Task: estimate the DFT-r2SCAN result for a Cd-on-Sn substitution (5-fold site) in Ba2Ag4InSn3 (C222) (1 in 9).
Answer: a-axis length 6.847 Å, lattice parameter b 6.850 Å, c lattice constant 11.46 Å, mean dopant–neighbour distance over the 5 closest atoms 2.880 Å and volume change per atom 0.195 %

Task: estimate the HSEsol result for Ti2V2GaS8 (Imm2) (remark: doubtful: the cells may be in different spin or electronic states, so their differences needn't come from the stated change).
Answer: largest local magnetic moment (spin contribution) 1.795 Bohr magnetons

Experiment gives bulk Np (β, P4/nmm) a band gap of 0 eV (metallic, no gap).
Q: What does DFT-HSE06 give for the (100) surface of Np (P4/nmm) (6.8 Å film)?
A: The computed band gap E_g is 0.00 eV.

Q: What does DFT-HSE06 give for neutral O in an interstitial position in RbAgBr3 (I4/m) (30-atom cell)?
A: The electronic density of states near the Fermi level (within about 0.4 eV) is 0.199 states/eV per atom.

Task: estimate the BEEF-vdW result for a neutral P vacancy in K4PtP2 (R-3m) (28-atom cell).
Answer: electronic density of states near the Fermi level (within about 0.4 eV) 0.718 states/eV per atom

Task: estimate the DFT-HSE06 result for the (010) surface of Ag2Al (P21/m) (7.5 Å film).
Answer: computed band gap E_g 0.00 eV

Q: What does DFT-HSE06 give for TaRu2In (Fm-3m) (remark: doubtful: it includes the strain energy of another functional's geometry)?
A: The formation energy is -0.58 eV per atom.

Task: estimate the DFT-HSE06 result for an Y-on-Sc substitution in Sc2IrAl (Fm-3m) (1 in 16).
Answer: substitution energy 0.68 eV

Q: What does DFT-PBEsol give for an In-on-Pt substitution in NbPt2 (Immm) (1 in 18) (remark: doubtful)?
A: The substitution energy is 1.00 eV.

Experiment gives KErTe2 (R-3m) a volume of 34.06 Å³/atom (diffraction).
Q: What does DFT-PBEsol give for KErTe2 (R-3m)?
A: The average volume per atom is 34.3 A^3/atom.

Q: What does HSE06+D3(BJ) give for a sheet of AsP (P2/m) (2 layers) (remark: doubtful: this k-mesh is coarse for a metal)?
A: The ionization potential is 5.63 eV.

Q: What does DFT-HSE06 give for the (010) surface plane of YbBr2 (Pbca) (13.5 Å film)?
A: The E_surf is 0.42 J/m².